{"compound": "rhombohedral Cd4MnSe5", "space_group": "R3m", "system": "at 2 gigapascals", "method": "LDA", "DOS within ~0.2 eV of E_F [states/eV per atom]": 0.011, "largest local magnetic moment (spin contribution) [μ_B]": 4.657}
{"compound": "SnPb4Si", "space_group": "P3m1", "method": "GGA-PBE", "density [g/cm^3]": 7.127, "mean NN distance [Å]": 2.851, "lattice parameter along the a axis [Å]": 4.706, "unit cell dimension c [Å]": 23.71, "mean distance between the lead site and the 4 closest atoms [Å]": 2.952}
{"compound": "hexagonal ReS8V3", "space_group": "P-6m2", "system": "at 1.5 gigapascals", "method": "RPBE", "magnetic moment per atom [μ_B/atom]": 0.20}
{"compound": "cubic AlBF4S", "space_group": "F-43m", "method": "GGA-PBEsol", "density [g/cm^3]": 3.005, "mean NN distance [Å]": 1.816, "lattice parameter along the a axis [Å]": 6.857, "mean distance between the aluminum site and the 16 closest atoms [Å]": 2.885}
{"compound": "rhombohedral ordered KCl0.5I0.5", "space_group": "R-3m", "method": "GGA-PBEsol", "ΔE_f [eV atom⁻¹]": -1.84}
{"compound": "ZrO2", "space_group": "Pca21", "system": "+2% biaxial strain in the (100) plane", "method": "GGA-PBEsol", "cell volume per atom [Å³ per atom]": 11.5, "expt.": "unstrained ZrO2 (Pca21): volume = 11.28 Å³/atom (diffraction)"}
{"compound": "tetragonal Hf2LaNaO6", "space_group": "I-42m", "method": "BLYP", "cell volume per atom [Å³ per atom]": 14.0}
{"compound": "AlN (aluminium nitride)", "system": "+1% biaxial strain parallel to (10-10), zero out-of-plane strain", "method": "B3LYP", "calculated E_g [eV]": 5.84, "expt.": "unstrained AlN (2H, P63mc): band gap = 6.2 eV (direct)"}
{"compound": "orthorhombic Fe3Ni8Pt", "space_group": "Pmmm", "method": "GGA-PBE", "magnetic moment per atom [μ_B/atom]": 1.16}
{"compound": "CsCl-type RuTa", "method": "r²SCAN", "lattice parameter along the a axis [Å]": 3.159, "density [g/cm^3]": 14.86, "mean NN distance [Å]": 2.735, "expt.": "a = 3.187 Å (diffraction); RuTa (L1_0, P4/mmm): density = 14.83 g/cm³"}
{"compound": "trigonal LaLuO3 (lanthanum lutetium oxide)", "space_group": "P3m1", "system": "(0001)-plane biaxial strain: +1.5%", "method": "GGA-PBEsol", "calculated E_g [eV]": 4.07, "expt.": "LaLuO3 (Pnma): optical gap = 5.6 eV (at an unstated temperature, on a single crystal)"}
{"compound": "tetragonal InPS4", "space_group": "I-4", "method": "GGA-PBE", "electron band mass [m_e]": 0.42}
{"compound": "gamma-copper monoiodide", "space_group": "F-43m", "system": "-2.25% biaxial strain parallel to (111), zero out-of-plane strain", "method": "r²SCAN", "directional harmonic mean hole mass ⟨1/m_h*⟩⁻¹ [m_e]": 0.505, "total energy per atom referenced to zero strain [meV atom⁻¹]": 9.580, "average of the two in-plane principal stresses (tension taken as positive) [GPa]": -2.538, "expt.": "unstrained CuI (γ, F-43m): hole mass = 1.4 m_e"}
{"compound": "trigonal Cl6Cs2CuIn", "space_group": "P-3m1", "method": "LDA", "remark": "doubtful: it includes the strain energy of another functional's geometry", "ΔE_f [eV atom⁻¹]": -1.54}
{"compound": "orthorhombic IrO8Ru3", "space_group": "Cmmm", "system": "(010)-plane biaxial strain: +1%", "method": "r²SCAN", "remark": "doubtful", "longest O–X distance (X = first-shell neighbor) [Å]": 2.009}
{"compound": "monoclinic Al2As8Ga5In", "space_group": "Cm", "method": "PET-OMat-S+D3(BJ) (machine-learned potential)", "minimum optical phonon frequency ω_min at the Γ point (imaginary modes negative) [cm⁻¹]": 35.78}
{"compound": "cubic CrN2Nb", "space_group": "Fd-3m", "method": "AM05", "remark": "doubtful: it includes the strain energy of another functional's geometry", "total-energy difference E − E(ordered P4/mmm) [meV atom⁻¹]": 18.35}
{"compound": "monoclinic AlGaInSb3", "space_group": "Cm", "method": "GGA-PBEsol", "ΔE_f [eV atom⁻¹]": -0.09}
{"compound": "Hg2SeTe", "space_group": "R3m", "system": "at 1.5 GPa", "method": "PBE+D3", "cell volume per atom [Å³ per atom]": 31.6}
{"compound": "violarite (FeNi2S4)", "space_group": "Fd-3m", "system": "-0.75% biaxial strain in the (111) plane", "method": "CHGNet 0.3.0 (machine-learned potential)", "cell volume per atom [Å³ per atom]": 14.7, "expt.": "unstrained FeNi2S4 (Fd-3m): volume = 15.14 Å³/atom (diffraction)"}
{"compound": "orthorhombic CdMnTe3Zn", "space_group": "Imm2", "method": "GGA-PBEsol", "ΔE_f [eV atom⁻¹]": -0.22}
{"compound": "trigonal AlIn2P3", "space_group": "P3m1", "system": "constrained to the In2AlAs3 lattice", "method": "PET-OMAD-S+D3(BJ) (machine-learned potential)", "G_H [GPa]": 32.90, "polycrystalline Young's modulus (Hill) [GPa]": 79.78, "c11 [GPa]": 94.58, "c12 [GPa]": 24.74, "c13 [GPa]": 18.30, "c33 [GPa]": 104.4}
{"compound": "MnGa2S4 (manganese gallium sulfide)", "system": "free-standing 2D crystal, isotropic in-plane strain of +2.25%", "method": "PW91", "magnetic moment per atom [μ_B/atom]": 0.64}
{"compound": "tetragonal AlBi2LuO6", "space_group": "P4/mmm", "method": "LAK", "calculated lowest direct bandgap [eV]": 0.607}
{"compound": "ThCr2Si2-type As2LaPd2", "system": "(001)-plane biaxial strain: +1%", "method": "PET-OMAD-S (machine-learned potential)", "total energy per atom referenced to zero strain [meV atom⁻¹]": 1.848, "average of the two in-plane principal stresses (tension taken as positive) [GPa]": 1.680}
{"compound": "TaSnS4", "space_group": "Cmmm", "method": "GGA-PBE", "cell volume per atom [Å³ per atom]": 23.1}
{"compound": "In6TeSe2S3", "space_group": "Cm", "method": "PBE+D3(BJ)", "minimum distance from S to its nearest neighbors [Å]": 2.567, "longest S–X distance (X = first-shell neighbor) [Å]": 2.575}
{"compound": "trigonal ordered ZrS1.5Se0.5", "space_group": "P3m1", "method": "LDA", "remark": "doubtful: it includes the strain energy of another functional's geometry", "ΔE_f [eV atom⁻¹]": -1.59}
{"compound": "GeMgSeTe", "space_group": "P4/mmm", "method": "GGA-PBE", "ΔE_f [eV atom⁻¹]": -0.56}
{"compound": "tetragonal GeHfO8TiZr", "space_group": "I-4", "system": "(001)-plane biaxial strain: +0.8%", "method": "r²SCAN", "directional harmonic mean hole mass ⟨1/m_h*⟩⁻¹ [m_e]": 2.230, "total energy per atom referenced to zero strain [meV atom⁻¹]": 1.694, "average of the two in-plane principal stresses (tension taken as positive) [GPa]": 3.726}
{"compound": "orthorhombic AsGaIn2Sb2", "space_group": "Pmn21", "system": "+2.4% strain along the [100] axis, no transverse cell relaxation", "method": "GGA-PBEsol", "mean NN distance [Å]": 2.630, "minimum distance from As to its nearest neighbors [Å]": 2.468, "longest As–X distance (X = first-shell neighbor) [Å]": 2.707}
{"compound": "rhombohedral ordered Al0.5Ga1.5O3", "space_group": "R3", "system": "+1.6% biaxial strain parallel to (10-10), zero out-of-plane strain", "method": "GGA-PBEsol", "total energy per atom referenced to zero strain [meV atom⁻¹]": 6.946, "average of the two in-plane principal stresses (tension taken as positive) [GPa]": 7.593}